| compound | symmetry | system | theory | remark | result | measured |
|---|---|---|---|---|---|---|
| SbTi3 | Cmcm | - | PBEsol | - | near-Fermi-level density of states (DOS, window half-width ≈ 0.2 eV) 1.141 states/eV per atom; Hill-averaged shear modulus GH 30.09 GPa; Young's modulus E in the Hill approximation 83.85 GPa; polycrystalline Poisson's ratio ν (Hill average) 0.393; polycrystalline longitudinal elastic wave velocity vl 5.154 km/s; vt (polycrystal) 2.161 km/s | - |
| Bi3Ga2In | I-4m2 | - | BLYP | - | cell volume per atom 39 Å³ per atom | - |
| C3HfNbTa | Imm2 | - | r²SCAN | - | electron-phonon coupling strength λ 0.692; mean free path le of conduction electrons at 300 K 4.839 nm | - |
| AsBe2Li2P | P4mm | - | PBEsol | - | harmonic mean of the directional hole effective masses 0.315 m₀; Hill-averaged shear modulus GH 40.72 GPa; Young's modulus E in the Hill approximation 99.76 GPa; elastic modulus C11 169.2 GPa; elastic modulus C12 6.41 GPa | - |
| Si | Ia-3 | under 6 GPa pressure | PBEsol | - | cell volume per atom 17 Å³ per atom | Si (Ia-3) at ambient pressure: volume = 18.26 Å³/atom (diffraction) |
| BaPdZn2 | R-3m | biaxially strained by +3.6% in the (0001) plane | r²SCAN | without LO-TO splitting | highest phonon wavenumber at q = 0 (without LO–TO splitting) 141 1/cm | - |
| 1T-HfSe2 | - | -1.6% uniaxial strain parallel to [1-100] | rev-vdW-DF2 | - | cell volume per atom 25 Å³ per atom | - |
| α-SSn | Pnma | uniaxial ε_[001] = +2%, ε⊥ = 0 | r²SCAN | - | ΔE vs. the undeformed cell 0.898 meV atom⁻¹; applied uniaxial stress (σ > 0 for tension) 0.543 GPa | - |
| Ag3AuO2 | R-3m | - | LDA | doubtful: it relaxed to a cell whose proportions differ from the given one's by over 8% | harmonic mean of the directional hole effective masses 0.371 m₀ | - |
| AlMnO3 | R-3 | - | PET-OMat-S (machine-learned potential) | not the ground state | lowest q = 0 optical phonon frequency ν_opt (minus sign if imaginary) -510.1 1/cm | - |
| Ti3Co2In3 | P-62m | - | MACE-MPA-0 (machine-learned potential) | without LO-TO splitting | highest phonon wavenumber at q = 0 (without LO–TO splitting) 219 1/cm | - |
| AgNiYZn | R3m | - | HSE06 | without LO-TO splitting | highest phonon wavenumber at q = 0 (without LO–TO splitting) 192 1/cm | - |
| Cr5Mn | Cmmm | - | PBEsol | - | spin polarization near the Fermi level 6.27 % | - |
| BaIPSr | R3m | - | HSE06 | - | calculated band-gap energy 2.2 eV | - |
| AlMn | Pm-3m | biaxially strained by +0.8% in the (110) plane | optPBE-vdW | without LO-TO splitting | highest phonon wavenumber at q = 0 (without LO–TO splitting) 331 1/cm | - |
| Hg3S2Se | Imm2 | - | HISS | - | calculated Eg (direct) 0.546 eV; harmonic mean of the directional hole effective masses 0.147 m₀ | - |
| NaLiClI | Cc | - | r²SCAN | doubtful: two programs disagree under PBEsol | lattice parameter b 9.189 Å; unit cell dimension c 7.122 Å | - |
| MoN4Ti3 | P-6m2 | - | r²SCAN | - | 300 K lattice-scattering resistivity in the basal plane 49.90 micro-ohm cm; e-ph resistivity at 300 K (I ∥ c) 47.70 micro-ohm cm; electron-phonon coupling strength λ 0.499; mean free path le of conduction electrons at 300 K 3.616 nm | - |
| PtPdNi2Si2 | P4mm | +0.8% uniaxial strain along [001] | r²SCAN | - | lattice constant a 3.533 Å; unit cell dimension c 6.068 Å; crystallographic density Dx 10.41 g/cm^3; average nearest-neighbor distance 2.327 Å; distance from platinum to the closest atom in its first coordination shell 2.387 Å; maximum distance from Pt to its first-shell neighbors 2.989 Å | - |
| AlIn2N4Sc | Amm2 | under 12 GPa pressure | PET-MAD-S 1.6 (machine-learned potential) | - | cell volume per atom 13 Å³ per atom | - |
| In2Pd | Fm-3m | - | r²SCAN | - | cell volume per atom 22 Å³ per atom | - |
| Mg4Cd2TeSe5 | P1 | - | r²SCAN | - | formation energy from the elements -1.2 eV/atom | - |
| Cu2CdSiSTe2Se | Cm | - | HSE06 | - | formation energy from the elements -0.4 eV/atom | - |
| AlAs2Ga | Pmm2 | - | r²SCAN | - | bulk modulus K 75 GPa | - |
| HfMgPd2 | P4/mmm | - | r²SCAN | - | near-Fermi-level density of states (DOS, window half-width ≈ 0.2 eV) 0.498 states/eV per atom; Fermi velocity averaged over the Fermi surface 6.625 10⁵ m/s; ħω_p (directional average) 6.048 eV; intraband plasma frequency ωp (E ∥ ab) 5.865 eV; intraband plasma frequency ωp (E ∥ c) 6.397 eV; mean ρ0 × λ over crystal directions 9.303 10⁻¹⁶ Ω m² | - |
| BiOS2Y | Ima2 | - | r2SCAN+D3(BJ) | - | CBM effective mass 0.26 m₀ | - |
| Mg2MnRuAl2 | Cmmm | - | optB86b-vdW | doubtful: it includes the strain energy of another functional's geometry | mixing energy relative to MgRuAl and MgMnAl in the Pmmm structure -14.94 meV atom⁻¹ | - |
| F6IRb | R-3m | - | PBEsol | - | elastic modulus C13 5.71 GPa; elastic modulus C33 21.79 GPa; elastic modulus C44 4.28 GPa; polycrystalline Poisson's ratio ν (Hill average) 0.307; polycrystalline longitudinal elastic wave velocity vl 2.358 km/s; vt (polycrystal) 1.244 km/s | - |
| Cs2RbCdF6 | C2/m | - | PBEsol | - | crystallographic density Dx 4.585 g/cm^3; average nearest-neighbor distance 2.360 Å; lattice constant a 11.45 Å; lattice parameter b 6.582 Å; unit cell dimension c 6.763 Å; cell angle beta (conventional cell) 124.8 deg | - |
| CoMn3Rh2Ti6 | I4mm | - | PBEsol | - | near-Fermi-level density of states (DOS, window half-width ≈ 0.4 eV) 0.584 states/eV per atom; Hill-averaged shear modulus GH 85.14 GPa; Young's modulus E in the Hill approximation 224.5 GPa; maximum zone-centre phonon frequency ω_max of the modelled cell 354.7 1/cm; mixing energy relative to Ti3RhCo2 and Ti3RhMn2 in the P4/mmm structure -27.00 meV atom⁻¹; polycrystalline Poisson's ratio ν (Hill average) 0.319 | - |
| CaFeOS | P21 | biaxially strained by -1.2% in the (100) plane | HSE06 | - | calculated band-gap energy 3.1 eV | unstrained CaFeOS (polar hexagonal layered, CaZnOS type, P63mc): band gap = 1.43 eV (powder, diffuse reflectance UV-visible spectroscopy) |
| GaNbO4 | F-43m | - | WC | doubtful | harmonic mean of the directional hole effective masses 3.594 m₀ | - |